Simulation summary

Hf₂BN in Cmcm, neutral hafnium vacancy (7-fold site), simulation box of 32 atoms by DFT (PBEsol) -> density of states N(E) averaged over approximately EF ± 0.4 eV 0.289 states/eV per atom
TmMg in Pm3̄m by HISS -> density of states N(E) averaged over approximately EF ± 0.2 eV 3.157 states/eV per atom, spin polarization near the Fermi level -80.12 %, maximum atom-resolved spin moment 1.475 μ_B
ordered GaTe₀.₅Se₀.₅ in Pnma by HSE06+D3 -> mean atomic volume 28.2 Å3/atom
ZnP₂ in Pna2₁ by MACE-MPA-0 (machine-learned potential) -> Voigt–Reuss–Hill shear modulus 32.36 GPa, VRH Young's modulus 84.81 GPa, Poisson's ratio from the Hill-averaged bulk and shear moduli 0.310, vL (polycrystal) 5.780 km/s, polycrystalline transverse sound velocity 3.031 km/s, elastic-constant Debye temperature TD 371.8 K; vs measured: ZnP2 (P43212): shear modulus 39.3 GPa (by ultrasound, on a single crystal); ZnP2 (α, P41212): Debye temperature 465 K